Calculated properties

SOGGA11-X predicts that Rb3AgI4 (Cmmm) (constrained to the Rb3InI4 lattice) has a computed bandgap of 4.94 eV.

HSE06 gives YAg5As (P4/mmm) a computed bandgap of 0.00 eV.

r2SCAN+rVV10 gives FeCr2S4 (C2/m) (under 3 GPa pressure) a computed bandgap of 0.00 eV.

HSE06 predicts that HfZrAu2 (Pmmm) has a computed bandgap of 0.00 eV.

HSE06 gives InAl4N2As3 (R3m) a computed bandgap of 0.00 eV.

DSH predicts that As2O3 (Fdd2) has a computed bandgap of 6.25 eV. As measured, As2O3 (phase not stated) has a band gap of 4.0 eV (approximate value).

r2SCAN gives ScAl4N5 (I-4m2) (under uniaxial strain of -2.25% in the [100] direction, other dimensions fixed) a computed bandgap of 2.99 eV. Experimentally, Sc0.20Al0.80N (wurtzite, P63mc) has a band gap of 5.4 eV (film, optical absorption).

M06-SX predicts that wurtzite GaP has a computed bandgap of 2.26 eV. Experiment gives GaP (wurtzite, P63mc) a band gap of 2.13 eV (nanostructure, 4 K).